MACE-MPA-0 (machine-learned potential) gives VTaC₂ (P2/m) a volume of 10.2 Å³/atom.
PBE gives NaLiSbNbS₆ (R3) (uniaxial [0001] strain of +3%) a volume of 26.1 Å³/atom.
SevenNet-l3i5 (machine-learned potential) predicts that Nb₃Co₃GeSi₂ (P6̄) has a volume of 13.9 Å³/atom.
PBEsol gives rock-salt zinc telluride a volume of 22.7 Å³/atom. In the lab, ZnTe (F-43m) shows a volume of 28.22 Å³/atom (diffraction).
PBE gives ZrNb₂TaSi₈ (C222) a volume of 15.2 Å³/atom.
r2SCAN+rVV10 gives InGa₂Sb₃ (P3m1) a volume of 30.6 Å³/atom.
PBE gives Pd₃Cu₃Sn₂ (R3̄m) (4 GPa) a volume of 15.1 Å³/atom.
PBEsol predicts that Sb₂GeO₅ (Cmc2₁) has a volume of 14.1 Å³/atom.
PET-MAD-S 1.6 (machine-learned potential) gives SiGeO₄ (I4₁md) a volume of 8.6 Å³/atom.
PET-OMat-S (machine-learned potential) predicts that Ti₄MoN₅ (R3̄m) ((0001) in-plane biaxial strain of +1%) has a volume of 9.8 Å³/atom.
PBEsol predicts that rhombohedral barium titanate (R3m) (uniaxial [0001] strain of +1.5%) has a volume of 12.9 Å³/atom. In the lab, unstrained BaTiO3 (R3m) shows a volume of 12.85 Å³/atom (diffraction).
PBE+U gives NiI₃O₉ (P3) a volume of 15.1 Å³/atom.
r2SCAN predicts that In₆P₅As (C222) has a volume of 26.2 Å³/atom.
PBE gives Na2MnCoAs2 (P-4m2) (remark: doubtful) a volume of 18.6 Å³/atom.
PBEsol predicts that CaCo₂O₄ (Pnma) (uniaxial [100] strain of -0.5%) has a volume of 9.1 Å³/atom.
PBE predicts that Cu2CdZnO4 (P4/mmm) has a volume of 11.0 Å³/atom.
PET-OMat-S (machine-learned potential) gives enargite Cu₃AsS₄ ((001) in-plane biaxial strain of -1%) a volume of 18.3 Å³/atom. When unstrained Cu3AsS4 (Pmn21) is measured, the volume is 18.46 Å³/atom (diffraction).
AM05 predicts that alpha-cesium chloride has a volume of 35.8 Å³/atom. Experiment gives it a volume of 34.84 Å³/atom (diffraction).
SCAN predicts that Ca3PbSe4 (Pmmm) has a volume of 26.9 Å³/atom.
PET-OMat-S (machine-learned potential) predicts that sinoite (disilicon dinitride oxide) has a volume of 12.2 Å³/atom. In experiments on it, the volume is 11.82 Å³/atom (diffraction).
MACE-MPA-0 (machine-learned potential) gives IGZO (R3m) a volume of 12.2 Å³/atom.
PBE gives LuCuNCl (P3m1) a volume of 17.7 Å³/atom.
rev-vdW-DF2 gives Hf2P3I3 (Pm) (-1% biaxial strain in the (001) plane) a volume of 29.9 Å³/atom.
SevenNet-l3i5 (machine-learned potential) gives Sc5AlN6 (C2/m) (+1% biaxial strain in the (001) plane) a volume of 11.2 Å³/atom.
PBEsol+D3(BJ) predicts that 1T-tin diselenide (P3̄m1) ((0001) in-plane biaxial strain of -1%) has a volume of 23.7 Å³/atom. Experiment gives unstrained SnSe2 (P-3m1) a volume of 25.74 Å³/atom (diffraction).
PET-OMat-S (machine-learned potential) predicts that CdTi₂SnO₆ (R3) has a volume of 13.0 Å³/atom.
PET-OMat-S (machine-learned potential) predicts that perovskite potassium cobalt fluoride (remark: not the ground state) has a volume of 14.0 Å³/atom. In the lab, it shows a volume of 13.49 Å³/atom (diffraction).
PBE+D3(BJ) gives silicon diselenide (Ibam) a volume of 27.0 Å³/atom. As measured, it has a volume of 28.28 Å³/atom (diffraction).
PBE+U gives cadmium ferrite (I4₁/amd) a volume of 12.3 Å³/atom.
PBEsol predicts that RuSn₂ (I4/mcm) (10 GPa) has a volume of 18.1 Å³/atom. In experiments on RuSn2 (I4/mcm) at ambient pressure, the volume is 19.37 Å³/atom (diffraction).
PET-OMat-S (machine-learned potential) gives BaZnSeTe (R3m) a volume of 30.9 Å³/atom.
EAM (force field) gives Fe₂Co₂Pd₃Ni (P2/m) ((001) in-plane biaxial strain of +0.8%) a volume of 12.9 Å³/atom.